Simulation summary

compound	space group	system	theory	remark	result	measured
Na2PtTe2	Cmc2_1	-	r2SCAN+rVV10, harmonic	-	lowest wavenumber of the cell-doubling phonons calculated with r2SCAN (negative if imaginary) 12 cm⁻¹; highest optical phonon frequency at the Gamma point calculated with r2SCAN without LO/TO splitting 200 cm⁻¹; r2SCAN wavenumber of the lowest Γ-point optical phonon (negative when imaginary) 18 cm⁻¹; first moment of the normalized r2SCAN phonon density of states 117 cm⁻¹; ZPVE (r²SCAN) 21.8 meV per atom; r2SCAN ratio of the top to the bottom of the first phonon gap (1 if gapless) 1	-
Er3CSe2	Immm	-	r²SCAN	-	phonon-limited resistivity at 300 K along the most conductive direction (r2SCAN) 55.54 μΩ-cm	-
U2RhC2	I4/mmm	-	r²SCAN	-	proportion of the positive part of the thermal expansion coefficient α at 300 K cancelled by phonons with Grüneisen parameter γ < 0, from the r2SCAN functional 0.00 %; mean linear thermal expansion coefficient at 300 K within the full quasi-harmonic approximation (r2SCAN) 7.0 ppm/°C; tensile modulus × squared mean CLTE (300 K, r2SCAN) 6.94 J/(m³ K²)	-
Y5BeS4	I4/m	-	r2SCAN, from the Fermi surface	-	mean free-carrier plasma frequency ωpl 2.60 eV	-
InSbTe3	R3m	temperature: 300, bands: hse06	Boltzmann transport at a constant relaxation time (r2SCAN's bands fitted to HSE06's, with spin-orbit coupling)	-	intrinsic (undoped) thermoelectric power at 300 K -89 μV K⁻¹	-
Li3V5O10	P-1	-	r2SCAN+U	-	shear modulus G 69 GPa; E 167 GPa	-
silver(I) selenide	P2_12_12_1	-	r2SCAN, with independent particles	-	Im(ñ) of the film at 365 nm 1.93; film n at 365 nm 2.77	-
trigonal potassium fluorogermanate	-	-	HSE06	-	V/N 14.7 Å³ per atom	volume = 14.13 Å³/atom (diffraction)
AgHg2GaSe4	Cm	-	r2SCAN+rVV10	-	V/N 26.6 Å³ per atom	-
(10-1) SrRhBi surface	P2_1/c	-	r²SCAN	-	vacuum work function 3.20 eV	-
AgZnGaS3	I-42d	temperature: 600, bands: hse06, carriers: electrons, doping: 19	phonons at Γ and the response to a field (r2SCAN)	-	zero-frequency dielectric constant ε(0) given to AMSET 9.0; ħω_po 39 meV	-
La2Pt2O7	Fd-3m	-	r²SCAN	-	V/N 13.3 Å³ per atom	-
Na3HgBi	P21/m	(21-1) surface	r2SCAN+rVV10	-	vacuum work function 3.03 eV	-
ErYAl2O6	Pmc21	-	HSE06	4f levels left out	calculated Eg (direct) 7.58 eV	-
Ti2TlC	P6_3/mmc	-	r²SCAN	-	Ep,mid/Ep,max of the three principal plasma energies 1; solar absorptance αs (flat surface) 46 %; luminous transmittance in daylight (200 nm film) 0.00 %; localised surface plasmon Q factor (−ε1/ε2) for 555 nm light 0.00; reflectance at 555 nm 53 %; absolute reflectance anisotropy between polarizations at 555 nm 2 points	-
Sr2MnMoO6	I4/mmm	-	r²SCAN	-	E_f -2.66 eV atom⁻¹	-
Ba3Al2P4	Pnma	-	HSEsol	-	calculated Eg (direct) 1.89 eV; calculated SOC-corrected band gap 1.88 eV; mass density 4.11 g/cc; energy relative to the most stable decomposition products -15 meV per atom	Ba3Al2P4 (orthorhombic): density = 4.042 g/cm³ (200 K, X-ray density)
orthorhombic Ca2Si	Pnma	-	r2SCAN+rVV10 with independent particles and HSE06's gap, at long wavelengths	-	IPA birefringence Δn(0) in the static limit 0.104; index of refraction n(λ → ∞) at the independent-particle level 3.57	Ca2Si (Pnma): refractive index = 3.53 (film, transmission and reflection spectra)
MoTeS	P-3m1	-	strained cells' stresses (r2SCAN+rVV10)	-	AMSET input longitudinal modulus 74 GPa	-
Sc2MoO6	P4_2/mnm	-	r2SCAN+U, from the elastic constants	-	longitudinal sound velocity vl (polycrystalline average) 8.43 km s⁻¹; transverse elastic wave velocity vt of the polycrystalline material 4.49 km s⁻¹; Debye temperature θD calculated from elastic constants 644 K	-
alpha-boric oxide	-	-	Boltzmann equation in r2SCAN	-	fractional contribution of intermode tunnelling to κph at T = 300 K from the phonon Boltzmann equation in r2SCAN 4.00 %; ratio of κL in the most conductive direction to that in the least conductive at 300 K (Boltzmann transport, r²SCAN) 2.19; r2SCAN BTE phonon thermal conductivity κph in the direction of poorest heat conduction at 300 K 4.97 W m-1 K-1; mean phonon Γ/ω at 300 K (r2SCAN BTE) 1.10 %; avg. lattice thermal conductivity (LTC) at 300 K with the r2SCAN meta-GGA 8.9 W m-1 K-1	B2O3 (amorphous): thermal conductivity = 0.52 W/(m K) (298 K, hot-wire)
PbAl2O4	Ama2	-	Boltzmann equation in r2SCAN	-	fractional contribution of intermode tunnelling to κph at T = 300 K from the phonon Boltzmann equation in r2SCAN 16.73 %; ratio of κL in the most conductive direction to that in the least conductive at 300 K (Boltzmann transport, r²SCAN) 1.50; r2SCAN BTE phonon thermal conductivity κph in the direction of poorest heat conduction at 300 K 1.83 W m-1 K-1; mean relative phonon linewidth at 300 K (r2SCAN) 2.8 %; κl,avg (300 K, phonon BTE, r2SCAN) 2.21 W m-1 K-1	-
(01-12) SrGa2Sb2O7 surface	R32	-	r²SCAN	perhaps lowered by a distortion	surface energy γ 0.75 J m-2	-
Mg2Cd3Se5	I-4m2	-	r2SCAN+rVV10	-	magnetic moment per atom 0.00 Bohr magnetons per atom	-